Calculated properties

Within DFT (r2SCAN), monoclinic CoAl2Ge in C2/m, no. 12 (no spin) is found to have a formation energy of -0.2 eV atom⁻¹.

Within r2SCANh, orthorhombic ZnHfWO6 in Pbcn, no. 60 is found to have a computed smallest direct gap of 4.65 eV, a computed band gap with SOC of 4.53 eV, a calculated density of 8.49 g/cm³ and an energy relative to competing phases of 26 meV/atom.

hexagonal Er2Fe14Co3 in P63/mmc, no. 194 was studied in DFT (r2SCAN), where its calculated density equals 8.42 g/cm³, its energy relative to competing phases equals 36 meV/atom and its total DOS at the Fermi energy equals 0.54 per eV per atom.

Within r2SCAN+rVV10, orthorhombic Si2Sb3 in Cmce, no. 64 is found to have a formation energy of 0.1 eV atom⁻¹.

Within DFT (r2SCAN), rhombohedral AgInF4 in R-3m, no. 166 is found to have a calculated density of 6.08 g/cm³, an energy relative to competing phases of 35 meV/atom and a cohesive energy of the solid of 3.70 eV atom⁻¹.

Within DFT (PBEsol), tetragonal SrMg2Fe2Cu2P4 in I4mm, no. 107 is found to have a formation energy of -0.6 eV atom⁻¹.

Within DFT (r2SCAN), the (100) facet of orthorhombic BeAl2SiN4 in Pmn21, no. 31 is found to have a surface energy σ of 2.5 J/m2.

Within hybrid DFT (HSE06), hexagonal NiWN2 in P63/mmc, no. 194 is found to have a computed smallest direct gap of 0.25 eV.

orthorhombic Cd2MnO4 in Pbam, no. 55 was studied in r2SCAN+U (remark: the magnetic order is undecided), where its total magnetic moment per atom equals 0.4 Bohr magnetons per atom.

Within DFT (r2SCAN), tetragonal CrIr2 in P4/mmm, no. 123 (no spin) is found to have a formation energy of -0.1 eV atom⁻¹.

Within r2SCAN+rVV10, triclinic MgSc2TaS6 in P-1, no. 2 is found to have a total magnetic moment per atom of 0.0 Bohr magnetons per atom.

monoclinic BaMoAgP3 in Pm, no. 6 was studied in DFT (r2SCAN), where its formation energy equals -0.7 eV atom⁻¹.

triclinic Ga2AlB3 in P-1, no. 2 was studied in DFT (r2SCAN), where its formation energy equals 0.1 eV atom⁻¹.

Within G0W0@HSE06, triclinic Li4NbO5 in P-1, no. 2 (start: HSE06) is found to have a G0W0 quasiparticle band gap with an HSE06 starting point of 3.08 eV, a minimum spin-conserving direct band gap (HSE06+G0W0) of 3.19 eV, a spin splitting of the conduction band edge (HSE06+G0W0) of 3.67 eV and a valence band edge spin splitting (HSE06+G0W0) of 0.21 eV.

Within DFT (r2SCAN), orthorhombic bismuth orthophosphate in Pnma, no. 62 is found to have a volume of 13 Å³ per atom. When BiPO4 (P21/m) is measured, the volume is 13.44 Å³/atom (diffraction).

trigonal manganese ditelluride in P-3m1, no. 164 was studied in r2SCAN+rVV10, where its calculated density equals 6.49 g/cm³, its energy relative to competing phases equals -21 meV/atom, its cohesive energy of the solid equals 3.21 eV atom⁻¹ and its total DOS at the Fermi energy equals 0.41 per eV per atom. Experimentally, MnTe2 (Pa-3) has a density of 6.15 g/cm³ (from lattice constant).

orthorhombic InGa3O6 in Pbca, no. 61 was studied in DFT (r2SCAN), where its volume equals 12 Å³ per atom.

tetragonal VCoPd5Te2 in I4mm, no. 107 (double counting: fixed, bands: pbesol, kelvin: 600) was studied in PBEsol+DMFT at 600 K with a fixed double counting, paramagnetic, where its energy gap from paramagnetic DMFT equals 0.0 eV, its DFT+DMFT mass enhancement factor equals 1.80, its Sommerfeld constant per formula unit calculated within DMFT equals 23.7 mJ/(mol K²), its largest screened local moment along one axis from paramagnetic DMFT equals 1.00 μB and its largest equal-time local moment along one axis in DMFT equals 2.17 μB.

Within DFT (r2SCAN), trigonal Y2RuO6 in P-3m1, no. 164 (remark: the magnetic order is undecided) is found to have a max. atomic moment of 1.09 μB, a saturation magnetic polarisation Js of 0.22 T and a Fermi-level spin polarization magnitude of 100 %.

B3P3N8 in P31c was studied in hybrid DFT (HSE06), where its formation energy equals -0.6 eV atom⁻¹.

Within DFT (r2SCAN), rhombohedral yttrium orthoscandate in R3c, no. 161 is found to have a shear modulus μ of 78 GPa and a Young modulus of 200 GPa.

Within HSEsol, trigonal AgZn2InSe4 in P3m1, no. 156 is found to have a volume of 23 Å³ per atom.

Within DFT (r2SCAN), Zr9C in Cmmm is found to have a formation energy of -0.2 eV atom⁻¹.

ScIn3S6 in Pmm2 was studied in r2SCAN+rVV10, where its formation energy equals -1.1 eV atom⁻¹.